- FeTiSi (space group Pnma, #62), (010)-oriented surface, 3.9 Å thick layer: GGA-PBEsol E_surf 2.6 J m⁻²
- SnIn2ZnSr (space group I4mm, #107), (100)-oriented surface, 9.5 Å thick layer: r²SCAN+D3(BJ) E_surf 0.7 J m⁻²
- InV4C2Sb (space group P-6m2, #187), W_{V} (site 2 of 2), 1 of 16 replaced: r²SCAN+SOC (remark: doubtful: it includes the strain energy of another functional's geometry) energy of substitution 1.1 eV
- InSb2S4F, Mg_{Sb} (5-fold site) in a sheet, 1 of 8 replaced: DFT-LDA (remark: doubtful) net spin magnetic moment per cell 0.266 Bohr magnetons, largest on-site spin moment 0.035 Bohr magnetons
- Al3Y2Si2 (space group C2/m, #12): HSE06 hybrid DFT density of states N(E) averaged over approximately EF ± 0.4 eV 0.238 states/eV per atom
- Mn2FeCo (space group I4/mmm), Re substituting for Mn, 1 in 16: r2SCAN meta-GGA (remark: doubtful) density of states N(E) averaged over approximately EF ± 0.4 eV 0.962 states/eV per atom, DOS spin polarization near EF -11.76 %, net spin magnetic moment per cell 48.16 Bohr magnetons, largest on-site spin moment 3.098 Bohr magnetons
- HfBi2CaO6 (space group R3, #146), Hg_{Bi} (site 2 of 2), 1 of 6 replaced: TASK net spin magnetic moment per cell 1 Bohr magnetons, largest on-site spin moment 0.198 Bohr magnetons
- Ni2In2Bi (space group P3m1), Ag substituting for Bi, 1 in 6: PET-OMat-S (machine-learned potential) energy of substitution -0.6 eV
- elemental phosphorus (space group P-3m1, #164), two-dimensional structure, 3-layer stack: r²SCAN+D3(BJ) calculated Eg 1.0 eV; vs observed: P (black phosphorus, 5 layers, Cmce): optical gap = 0.69 eV (few layers, 5 layers, 300 K, photoluminescence)
- SnSiO4 (space group I4_1md, #109): mBJ direction-averaged hole mass mh (harmonic mean) 1.652 m_e
- antiperovskite Co3MgC (space group Pm-3m, #221), Pb_{Mg}, 1 of 8 replaced: DFT-LDA DOS spin polarization near EF -15.78 %, largest on-site spin moment 0.236 Bohr magnetons
- AuBa2Se (space group Pmmn, #59): r2SCAN meta-GGA E_f -1.5 eV per atom
- TiHf2NbTe8 (space group P1), P substituting for Te (site 8 of 8), 1 in 16: rev-vdW-DF2 density of states N(E) averaged over approximately EF ± 0.4 eV 0.449 states/eV per atom
- Hf2Ni2Sn (space group P42/mnm): r2SCAN meta-GGA density of states N(E) averaged over approximately EF ± 0.4 eV 0.420 states/eV per atom
- CaBiO2I (space group Cmcm), (110) surface, 10.5 Å film: HSE12 calculated lowest direct bandgap 4.415 eV
- rubidium calcium trichloride (space group I4/mcm, #140), (100)-oriented surface, 7.4 Å thick layer: r2SCAN meta-GGA valence band maximum below the vacuum level 7.3 eV
- Pt2ZrSe5Te (space group Cm, #8), two-dimensional structure, 1L: rVV10 E_f -0.5 eV per atom
- InMg7 (space group C2/m, #12), neutral V_{In}, supercell of 32 atoms, under indium-rich conditions: r2SCAN meta-GGA defect formation energy 1.5 eV
- CuMgCa (space group P2_1/c, #14), Sn_{Mg}, 1 of 8 replaced: GGA-PBEsol density of states N(E) averaged over approximately EF ± 0.4 eV 0.540 states/eV per atom
- Sn2AuPdLa (space group P2_1/m, #11): r²SCAN+D3(BJ)-ATM cell volume per atom 23 Å³/atom
- SiGe (space group Cm, #8), (010)-oriented surface, 5.9-Å-thick slab passivated with hydrogen: HSE06@PBE valence band maximum below the vacuum level 5.1 eV
- AlV2 (space group I4/mmm, #139), neutral vanadium-on-Al antisite, 27 atoms/cell: SCAN+rVV10 density of states N(E) averaged over approximately EF ± 0.4 eV 0.980 states/eV per atom
- AgMg2F5 (space group Cmcm, #63), neutral V_{F} (site 3 of 3), 48 atoms/cell: r2SCAN meta-GGA calculated largest spacing between adjacent energy levels near the Fermi level 1.419 eV, calculated E_gap (HOMO-LUMO) 0.268 eV
- InAu2Pd (space group I-4m2, #119), (100)-oriented surface, 8.2 Å thick layer: GGA-PBEsol density of states N(E) averaged over approximately EF ± 0.2 eV 0.404 states/eV per atom